Calculated properties

the niobium molybdenum germanide NbMoGe4 (space group P4/mmm) was studied in PET-OMat-S (machine-learned potential), where its volume equals 16.0 Å³ per atom.

Within PET-OMat-S (machine-learned potential), the cobalt telluride CoTe (space group P63/mmc) is found to have a volume of 17.5 Å³ per atom.

As measured, CdSe (P63mc) has a volume of 28.05 Å³/atom (diffraction). zinc blende CdSe was studied in rev-vdW-DF2, where its volume equals 29.6 Å³ per atom.

Within DFT (PBEsol), Al3NP2 (space group P3m1) (-0.8% biaxial strain in the (11-20) plane) is found to have a volume of 16.7 Å³ per atom.

HfSiC2 (space group R3m) (+1% uniaxial strain along [0001]) was studied in optB88-vdW, where its volume equals 13.2 Å³ per atom.

B2NP (space group P3m1) was studied in DFT (PBEsol), where its volume equals 8.7 Å³ per atom.

the gallium aluminum arsenide GaAl2As3 (space group Imm2) was studied in PET-OMAD-S (machine-learned potential), where its volume equals 22.9 Å³ per atom.

In the lab, SnCu (P63/mmc) at ambient pressure shows a volume of 19.33 Å³/atom (diffraction). NiAs-type SnCu (space group P63/mmc) (at 2 GPa) was studied in r2SCAN meta-GGA, where its volume equals 18.2 Å³ per atom.